Computed values

HSE predicts that orthorhombic In6NPSb4 in Pmm2, orthorhombic has a density of states N(E) averaged over approximately EF ± 0.4 eV of 0.061 states/eV per atom.

r2SCAN+rVV10 gives Au substituting for Pt (site 1 of 2) in D022 VPt3 in I4/mmm (1 in 24) a density of states N(E) averaged over approximately EF ± 0.4 eV of 0.795 states/eV per atom, a spin polarisation near the Fermi level of 37.16 %, a cell spin magnetic moment of 8.427 μB and a largest local magnetic moment (spin contribution) of 1.379 μB.

SOGGA gives a gold-on-cobalt substitution (Au_Co) in tetragonal AgCoRu6 in P4/mmm, tetragonal (1 in 4) a density of states N(E) averaged over approximately EF ± 0.4 eV of 1.362 states/eV per atom.

SOGGA predicts that Ta3MoAs3P in Cm has a density of states N(E) averaged over approximately EF ± 0.4 eV of 0.379 states/eV per atom.

MS1 gives an oxygen-on-nitrogen substitution (O_N) (site 2 of 3) in triclinic Hf5ScN5 in P-1, triclinic (1 in 15) a density of states N(E) averaged over approximately EF ± 0.4 eV of 0.319 states/eV per atom.

optPBE-vdW gives Sr substituting for Ca in Ca2In8Sn in Cmmm (1 in 6) a density of states N(E) averaged over approximately EF ± 0.4 eV of 0.512 states/eV per atom.

r2SCAN+D3(BJ)-ATM+SOC predicts that MgZn6Ga2 in Immm has a density of states N(E) averaged over approximately EF ± 0.4 eV of 0.317 states/eV per atom.

HSEsol gives an aluminum-on-zinc substitution (Al_Zn) in tetragonal ZnAu2Pt in P4mm, tetragonal (1 in 8) a density of states N(E) averaged over approximately EF ± 0.4 eV of 0.245 states/eV per atom.

GGA-PBEsol predicts that neutral antisite platinum on the selenium sublattice (Pt_Se) (site 2 of 3) in a sheet of Ta2PtSe6 (27-atom cell) has a density of states N(E) averaged over approximately EF ± 0.4 eV of 0.169 states/eV per atom.

HSE predicts that an indium-on-magnesium substitution (In_Mg) in tetragonal SnTiMg2 in P4/mmm, tetragonal (1 in 16) has a density of states N(E) averaged over approximately EF ± 0.4 eV of 0.434 states/eV per atom.

r2SCAN+rVV10 predicts that monoclinic Bi2Mn2Ca in P2_1/m, monoclinic (remark: not the ground state) has a density of states N(E) averaged over approximately EF ± 0.4 eV of 0.391 states/eV per atom, a spin polarisation near the Fermi level of 18.53 % and a largest local magnetic moment (spin contribution) of 4.339 μB. When Bi2Mn2Ca (trigonal CaAl2Si2-type, P-3m1) is measured, the ordered moment is 3.85 μB (for Mn, neutron diffraction).

DFT-LDA predicts that B2 GaCo in Pm-3m, cubic has a density of states N(E) averaged over approximately EF ± 0.4 eV of 0.620 states/eV per atom.

r²SCAN predicts that a beryllium-on-copper substitution (Be_Cu) (4-fold site) in tetragonal Cu4O3 in I4_1/amd, tetragonal (12.5% Be) has a density of states N(E) averaged over approximately EF ± 0.4 eV of 0.158 states/eV per atom, a spin polarisation near the Fermi level of -30.42 %, a cell spin magnetic moment of 2.94 μB and a largest local magnetic moment (spin contribution) of 0.614 μB.

r2SCAN+rVV10 gives a neutral strontium vacancy defect (v_Sr) in tetragonal ZnRuSrP in P4/nmm, tetragonal (32-atom cell) a density of states N(E) averaged over approximately EF ± 0.4 eV of 0.440 states/eV per atom.

DFT-LDA gives WC-type zirconium monotelluride a density of states N(E) averaged over approximately EF ± 0.4 eV of 0.309 states/eV per atom.

r²SCAN predicts that tetragonal BiPd2Zr4Sb5 in I-42m, tetragonal has a density of states N(E) averaged over approximately EF ± 0.4 eV of 0.505 states/eV per atom.